DFT results

| compound | symmetry | system | functional | remark | result | experiment |
|---|---|---|---|---|---|---|
| InCu2Sr | #166 | - | r2SCAN | - | net magnetization 0.00 μB/atom | - |
| SnPbK2Sb2 | #156 | - | HSE06 | - | theoretical smallest valence-to-conduction band separation at the same k-point 0.68 eV | - |
| NaBaCuO3 | Cmcm | gap: HSE06, wavelength: 675, thickness: 500 | r2SCAN+rVV10 with independent particles and HSE06's gap, where absorption reaches 1 per μm | by direct transitions alone, 0.06 eV above the indirect gap | photon energy at α = 1 × 10⁴ cm⁻¹ 1.77 eV | - |
| Al2Pd2Ba | #129 | wavelength: 532, thickness: 10 | PBEsol | - | CIE 1976 a,b chroma 19; α_sol (flat surface) 31 %; visible light transmission (VLT) at 10 nm film thickness 39 %; width of the photon-energy range with indefinite permittivity 0.00 eV; reflectance difference between polarizations at 532 nm 1 points | - |
| Li6NCl3 | #148 | - | r2SCAN+D4 | - | ΔH_f -1.43 eV atom⁻¹ | - |
| Li12NaKS7 | #107 | - | r2SCAN+rVV10 | - | net magnetization 0.00 μB/atom | - |
| PtAg4AlO2 | P-3m1 | - | PBEsol | - | ω_log 13.5 meV; λ⟨ω²⟩ 69 meV² | - |
| IrNaS2 | #164 | - | PBE | - | calculated density 6.31 g/cm³; signed distance to the hull of all other phases (positive above) -63 meV per atom; atomisation energy per atom 4.34 eV atom⁻¹ | - |
| Pd2NiTe6 | #162 | - | r2SCAN+rVV10 | - | intraband plasma frequency maximised over crystal directions 4.29 eV; mean in-plane plasma energy ħω_p 4.29 eV | - |
| ZnZr7P8 | #225 | - | r2SCAN | - | calculated density 5.35 g/cm³; signed distance to the hull of all other phases (positive above) 105 meV per atom; atomisation energy per atom 5.57 eV atom⁻¹; D(E_F) 0.47 per eV per atom | - |
| RhY2H2 | #139 | - | PBEsol | - | ΔH_f -0.75 eV atom⁻¹ | - |
| Ca2Pt2Cd | Immm | - | PBEsol | - | electrical resistivity of a square nanowire 8 nm wide at room temperature 19.2 μΩ cm | - |
| Ga2Sr3Se6 | #15 | - | r2SCAN+rVV10 | - | calculated density 4.80 g/cm³; signed distance to the hull of all other phases (positive above) 66 meV per atom; atomisation energy per atom 4.14 eV atom⁻¹ | - |
| K5Sb4 | C2/m | - | r2SCAN+rVV10 | - | spectral width of the transparent region above the lowest plasmon frequency 1.14 eV; width of the photon-energy range with indefinite permittivity 0.29 eV; CIE 1976 a,b chroma 3; CIELAB lightness 57; colour coordinate a* 3; colour coordinate b* 0.00 | - |
| chalcopyrite CuAlS2 | I-42d | carriers: electrons | PBEsol, with the gap widened to HSE06's | - | optical dielectric constant ε_∞ with the gap opened to match HSE06 5.6; static relative permittivity ε_r with the bandgap opened to match HSE06 7.5 | - |
| TlZn2BO3Br2 | #146 | - | r2SCAN | - | ΔH_f -1.68 eV atom⁻¹ | - |
| RhCoLi2S4 | #10 | temperature: 300, bands: hse06, carriers: holes, doping: 19 | AMSET without the carriers' screening of phonons (r2SCAN's bands fitted to HSE06's, with spin-orbit coupling) | - | p-type Seebeck coefficient S (10¹⁹ cm⁻³, 300 K, AMSET) 373 μV K⁻¹; p-type PF_max (AMSET, 300 K) 23.3 μW/(cm K²) | - |
| MgLi2SbH | #160 | - | r2SCAN | - | volume 20.3 Å³ per atom | - |
| chalcopyrite silver aluminum sulfide | - | - | G0W0 from r2SCAN | - | smallest direct quasiparticle gap from G0W0 on top of r2SCAN 3.44 eV; ΔE_g (direct minus fundamental, G0W0 from r²SCAN) 0.00 eV | band gap 3.13 eV (single crystal, room-temperature gap) |
| Rb2Li2HfSe4 | C2/m | - | r2SCAN | - | r2SCAN high-frequency relative permittivity 5.17 | - |
| wurtzite-derived zinc antimony nitride | - | - | HSE06 | - | net magnetization 0.00 μB/atom | - |
| BeAuScS3 | P-3m1 | - | HSE06 | - | theoretical smallest valence-to-conduction band separation at the same k-point 2.48 eV | - |
| vacancy-ordered double perovskite cesium hexachlorogermanate | - | - | HSE06 | - | ΔH_f -1.52 eV atom⁻¹ | formation enthalpy -1451 kJ/mol (single crystal, 298 K) |
| elpasolite-type FeLiK2F6 | #225 | - | r2SCAN+U, Reuss's bound at 300 K | - | r2SCAN+U Reuss bulk modulus B_R at room temperature 46.2 GPa | - |